Calculated properties

- tetragonal ordered K0.5Cs0.5AlSi (P4mm, No. 99): r2SCAN meta-GGA volume per atom 28.3 A^3/atom
- PtCoO2 (R-3m), +1.2% biaxial strain in the (0001) plane: SCAN volume per atom 10.3 A^3/atom
- monoclinic SrS2 (strontium disulfide) (C2/c, No. 15): PET-OMat-S (machine-learned potential) volume per atom 26.2 A^3/atom
- tetragonal ordered Ba0.5Sr0.5GaGe (P4mm, No. 99): r2SCAN meta-GGA volume per atom 27.5 A^3/atom
- orthorhombic Cd2AlPO2 (Cmc21, No. 36): DFT (PBEsol) volume per atom 16.7 A^3/atom
- orthorhombic Ti4CuAg (Cmmm, No. 65): HISS+SOC volume per atom 16.1 A^3/atom
- trigonal Ga3PAs2 (P3m1, No. 156): PET-OMAD-S (machine-learned potential) volume per atom 21.8 A^3/atom
- monoclinic BiO2 (bismuth dioxide) (C2/c, No. 15), -0.8% uniaxial strain along [100]: r2SCAN meta-GGA volume per atom 14.2 A^3/atom [observed: unstrained BiO2 (C2/c): volume 13.98 Å³/atom (diffraction)]
- tetragonal Ti4NiAl (I422, No. 97): r2SCAN meta-GGA volume per atom 15.9 A^3/atom
- tetragonal Co2Al3 (I4/mmm, No. 139): r2SCAN meta-GGA volume per atom 12.2 A^3/atom
- hexagonal Sc3CoAl3Ge2 (P-62m, No. 189), +1.5% biaxial strain in the (10-10) plane: HSE06 hybrid DFT volume per atom 17.1 A^3/atom
- hexagonal SiC (silicon carbide) (P-6m2, No. 187), -3% uniaxial strain along [0001]: r2SCAN+rVV10 volume per atom 13.6 A^3/atom [observed: unstrained SiC (R3m): volume 10.36 Å³/atom (diffraction)]
- tetragonal Li2O (lithium oxide) (P42/mnm, No. 136): r2SCAN meta-GGA volume per atom 9.4 A^3/atom [observed: Li2O (Fm-3m): volume 8.22 Å³/atom (diffraction)]
- rhombohedral ordered Mg0.5Hg0.5S (R-3m, No. 166), at 6 GPa: DFT (PBEsol) volume per atom 21.2 A^3/atom
- tetragonal KCaBN2 (I-4m2, No. 119): DFT (PBEsol) volume per atom 20.2 A^3/atom
- orthorhombic CaSnSeTe (Pmm2, No. 25): SevenNet-0 (machine-learned potential) volume per atom 31.2 A^3/atom